Calculated properties

Mg2AsI in R-3m | r²SCAN+rVV10 | highest hole effective mass in any crystal direction: 2.01 m_e | energy separation to the next band at the valence band maximum: 0.00 eV | limited electron density-of-states effective mass: 1.94 m_e
KLiF2 in I-42d | r²SCAN | electronic part of the relative permittivity (εel): 1.94 | lowest Γ-point optical vibrational wavenumber: 102 1/cm | wavenumber of the highest vibrational mode at the Brillouin zone center with TO–LO splitting: 603 1/cm
CaZn4Al8 in I4/mmm | GGA-PBE | mass density: 3.80 g/cm^3 | energy relative to the most stable decomposition products: 64 meV atom⁻¹ | crystal binding energy relative to isolated atoms: 2.66 eV/atom | DOS at EF: 0.41 per eV per atom
NaSnP in R3m | r²SCAN | electronic part of the relative permittivity (εel): 8.99
RhIr3B in P3m1 | r²SCAN | transport spin polarization (negative if minority spins dominate): 0.0 % | lowest plasma frequency ωp along any direction: 3.85 eV | intraband plasma frequency maximised over crystal directions: 7.50 eV | ρλ product: 6.8 10⁻¹⁶ Ω m² | resistivity times electron mean free path along the axis where the product is smallest: 5.2 10⁻¹⁶ Ω m² | resistivity times electron mean free path along the axis where the product is largest: 17.5 10⁻¹⁶ Ω m²
NbSe2Br2 in C2/m | rVV10 | enthalpy of formation: -0.73 eV/atom
TaRhPt2 in Pmmn | GGA-PBE | mean atomic volume: 15.5 Å3/atom
TlCuTe in P2_13 | r²SCAN+rVV10 | mass density: 8.07 g/cm^3 | crystal binding energy relative to isolated atoms: 3.14 eV/atom
3R-ZrCl2 in R3m | vdW-DF-cx | mass density: 4.22 g/cm^3 | energy relative to the most stable decomposition products: -125 meV atom⁻¹
SrLaCu2O6 in Fm-3m | r²SCAN | mean atomic volume: 11.2 Å3/atom
CaMg2Pt in Cmcm | GGA-PBEsol | phonon-limited resistivity along the most conductive direction at 300 K: 9.23 μΩ cm | resistivity anisotropy ρ_max/ρ_min: 1.86 | ρ(300 K) for 8 nm × 8 nm wire: 17.1 μΩ cm
Tl2PdTeS in Pmc2_1 | r²SCAN+rVV10 | mass density: 8.52 g/cm^3 | crystal binding energy relative to isolated atoms: 3.33 eV/atom | DOS at EF: 0.072 per eV per atom
CaHSeI in Ima2 | r²SCAN, quasi-harmonic to first order | r²SCAN orientation-averaged coefficient of linear thermal expansion at 300 K: 25.1 ×10⁻⁶ K⁻¹ | r2SCAN-calculated mean Grüneisen constant at 300 K: 0.81 | (∂P/∂T)_V at 300 K (r2SCAN): 0.95 MPa/K | coefficient of thermal expansion αa in the a direction at 300 K calculated with r2SCAN: 6.4 ×10⁻⁶ K⁻¹ | r2SCAN lattice thermal expansion coefficient (1/b)(db/dT) at 300 K: 54.7 ×10⁻⁶ K⁻¹ | axial thermal expansivity (1/c)(dc/dT) at 300 K from the r2SCAN meta-GGA: 14.1 ×10⁻⁶ K⁻¹
SrSnO3 in Imma | a calculation of effective masses (r²SCAN on HSE06's structure, without spin-orbit coupling) | hole effective mass in the lightest direction: 1.40 m_e | highest hole effective mass in any crystal direction: 2.89 m_e | energy separation to the next band at the valence band maximum: 0.54 eV | minimum CB to CB+1 separation ΔE_min around the CBM: 3.74 eV | minimum splitting between the top two valence bands near the VBM: 0.15 eV
CsI2O5F in Cm | r²SCAN+rVV10 | max. k_t²: 45.2 % | maximum longitudinal piezoelectric strain coefficient: 52.7 pC/N | maximum longitudinal piezoelectric stress coefficient: 2.07 C/m² | maximum e31,f: 0.86 C/m² | maximum longitudinal piezoelectric voltage coefficient: 516.8 mV m/N | max. harvester FoM e31,f²/ε: 6.3 GPa
Ra2BaF6 in P-3m1 | r²SCAN | magnetic moment per atom: 0.00 μB/atom
chalcopyrite MgSiAs2 | r²SCAN, of the electrons alone, at long wavelengths | birefringence: 0.068 | n: 2.946
LuZnGa3 in I-4m2 | r²SCAN | enthalpy of formation: -0.34 eV/atom
CuSbCl4 in I4_1/a | r²SCAN+D4 | mean atomic volume: 22.2 Å3/atom
CuZn4AsTe3 in P6_3mc | HSE06+D3 | computed VBM–CBM gap: 1.21 eV
BiAl2Te2 in P-3m1 | r²SCAN+D4 | mean atomic volume: 33.5 Å3/atom
LaP3O9 in P2_1/c | r²SCAN | enthalpy of formation: -2.72 eV/atom
In7N5 in P3m1 | r²SCAN+rVV10 | mass density: 6.93 g/cm^3 | energy relative to the most stable decomposition products: 49 meV atom⁻¹ | crystal binding energy relative to isolated atoms: 3.62 eV/atom | DOS at EF: 0.08 per eV per atom
YbTiN2 in R-3m | r²SCAN, from the elastic constants | polycrystalline P-wave velocity VP: 6.88 km/s | polycrystalline transverse sound velocity: 4.20 km/s | elastic Debye temperature: 615 K
SrPdGe3 in I4mm | r²SCAN | ⟨ε2^inter⟩ (λ = 800–2500 nm): 29.9 | spectrally averaged (700–1350 nm) volume-normalised absorption of a small nanosphere in water: 6.0 μm² per μm³ | spectrally averaged (400–700 nm) volume-normalised absorption of a small nanosphere in water: 14.4 μm² per μm³
(H3O)PbI3 in R3 | r²SCAN | energy relative to the most stable decomposition products: 26 meV atom⁻¹
Mg2ZrNi9B6 in C222 | a learned potential, at 300 K with vibrations, on a structure that the potential relaxed and DFT didn't | vibrationally corrected equilibrium volume at 300 K (machine learning interatomic potential): 10.15 Å3/atom
kalicinite (KHCO3) | HSE | computed VBM–CBM gap: 7.20 eV
Li2RhCu in Pmmm, wavelength: 633, thickness: 10 | r²SCAN, from the optical spectrum | conduction-electron plasma energy: 5.67 eV
BaI2·H2O in Pnma | r²SCAN+rVV10 | mean atomic volume: 24.5 Å3/atom
ScAuGe in P6_3mc | r²SCAN+rVV10 | mean atomic volume: 18.4 Å3/atom [observed: volume 18.34 Å³/atom (diffraction)]
Li2CaSnSe4 in I-42m | r²SCAN, of the electrons alone, at long wavelengths | n: 2.373 | birefringence: 0.066